We ran an independent-particle absorption spectrum (r2SCAN, shifted to HSE06's gap) on Ta2Ni3S8 (Pbam) and found that its electronic contribution to the relative permittivity at the independent-particle level is 12.38, its independent-particle birefringence Δn in the long-wavelength limit is 0.205, its independent-particle refractive index in the long-wavelength limit is 3.52, its spread of the absorption onset energy E_onset between polarisations is 0.13 eV and its calculated offset of the absorption edge above Eg is 0.16 eV.
When CdP4 (P2_1/c) is calculated with r2SCAN+rVV10 with independent particles and HSE06's gap, the electronic contribution to the relative permittivity at the independent-particle level is 10.98, the spread of the absorption onset energy E_onset between polarisations is 0.52 eV, the theoretical maximum solar cell efficiency for a film 500 nm thick is 22.6 % and the absorption coefficient at 589 nm is 7.44 per μm.
When FeOCl-type ZrNCl is calculated with r2SCAN+D4 with independent particles and r2SCAN+D4's gap, the electronic contribution to the relative permittivity at the independent-particle level is 5.30 and the spread of the absorption onset energy E_onset between polarisations is 1.91 eV. As measured, ZrNCl (R-3m) has an electronic permittivity of 5 (in the basal plane, optical reflectivity).
When Na5As2H (Amm2) is calculated with r2SCAN with independent particles and r2SCAN's gap, the electronic contribution to the relative permittivity at the independent-particle level is 6.06 and the spread of the absorption onset energy E_onset between polarisations is 0.34 eV.
When Rb4Hg3Sn3F18 (C2/m) is calculated with r2SCAN+rVV10 with independent particles and HSE06's gap, the electronic contribution to the relative permittivity at the independent-particle level is 2.90, the spread of the absorption onset energy E_onset between polarisations is 2.23 eV and the absorption coefficient at 589 nm is 0.00 per μm.
We ran an independent-particle absorption spectrum (r2SCAN, shifted to HSE06's gap) on LiAlC (Pnma) and found that its electronic contribution to the relative permittivity at the independent-particle level is 6.52, its independent-particle birefringence Δn in the long-wavelength limit is 0.125, its independent-particle refractive index in the long-wavelength limit is 2.55, its spread of the absorption onset energy E_onset between polarisations is 0.57 eV and its calculated offset of the absorption edge above Eg is 1.02 eV.
We ran r2SCAN with independent particles and HSE06's gap on Cu2ZnSiS4 (Pmn21) and found that its electronic contribution to the relative permittivity at the independent-particle level is 6.21, its spread of the absorption onset energy E_onset between polarisations is 0.24 eV, its theoretical maximum solar cell efficiency for a film 500 nm thick is 5.8 % and its absorption coefficient at 589 nm is 0.00 per μm.
When Tl2Bi2MgTe5 (P3m1) (gap: own, wavelength: 589, thickness: 500) is calculated with r2SCAN with independent particles and r2SCAN's gap, the electronic contribution to the relative permittivity at the independent-particle level is 16.38.
We ran r2SCAN+rVV10 with independent particles and HSE06's gap on Cs2PdS2 (Immm) and found that its electronic contribution to the relative permittivity at the independent-particle level is 5.33, its spread of the absorption onset energy E_onset between polarisations is 0.03 eV, its theoretical maximum solar cell efficiency for a film 500 nm thick is 4.9 % and its absorption coefficient at 589 nm is 0.00 per μm.
When SrAs (P63/mmc) (gap: own, wavelength: 589, thickness: 500) is calculated with r2SCAN with independent particles and r2SCAN's gap, the electronic contribution to the relative permittivity at the independent-particle level is 9.40.
We ran r2SCAN+rVV10 with independent particles and HSE06's gap on CsSb3Te2 (Cm) and found that its electronic contribution to the relative permittivity at the independent-particle level is 21.31, its spread of the absorption onset energy E_onset between polarisations is 0.09 eV, its theoretical maximum solar cell efficiency for a film 30 nm thick is 16.4 % and its absorption coefficient at 589 nm is 58.01 per μm.
When K2SnGeH6 (Pm) (gap: G0W0, wavelength: 1550, thickness: 500) is calculated with r2SCAN+rVV10 with independent particles and G0W0's gap, the electronic contribution to the relative permittivity at the independent-particle level is 3.73.
When NaAs (P2_1/c) is calculated with an independent-particle absorption spectrum (r2SCAN, shifted to HSE06's gap), the electronic contribution to the relative permittivity at the independent-particle level is 8.72, the independent-particle birefringence Δn in the long-wavelength limit is 0.385, the independent-particle refractive index in the long-wavelength limit is 2.95, the spread of the absorption onset energy E_onset between polarisations is 0.32 eV and the calculated offset of the absorption edge above Eg is 0.07 eV.
When Zn3In2Se6 (R3) is calculated with r2SCAN+rVV10 with independent particles and HSE06's gap, the electronic contribution to the relative permittivity at the independent-particle level is 6.57, the spread of the absorption onset energy E_onset between polarisations is 0.07 eV, the theoretical maximum solar cell efficiency for a film 100 nm thick is 12.8 % and the absorption coefficient at 589 nm is 2.71 per μm.
When NaCaTaS4 (Pnma) is calculated with r2SCAN+rVV10 with independent particles and HSE06's gap, the electronic contribution to the relative permittivity at the independent-particle level is 4.70, the Abbe no. is 13.3, the spread of the absorption onset energy E_onset between polarisations is 0.05 eV and the absorption coefficient at 589 nm is 0.00 per μm.
When SnSe (Cmc2_1) is calculated with r2SCAN+rVV10 with independent particles and HSE06's gap, the electronic contribution to the relative permittivity at the independent-particle level is 15.23, the spread of the absorption onset energy E_onset between polarisations is 0.24 eV, the theoretical maximum solar cell efficiency for a film 30 nm thick is 12.7 % and the absorption coefficient at 589 nm is 28.15 per μm. Measurements on SnSe (Pnma) find an electronic permittivity of 18 (single crystal, along b, 295 K, far-infrared reflectance).